r²SCAN+U predicts that Na3CoF6 (space group R-3) has a volume per atom of 13 Å³/atom. r²SCAN+rVV10 predicts that Ba2P2S6 (space group R-3m) has a volume per atom of 25 Å³/atom. As measured, Ba2P2S6 (P21/c) has a volume of 25.44 Å³/atom (diffraction).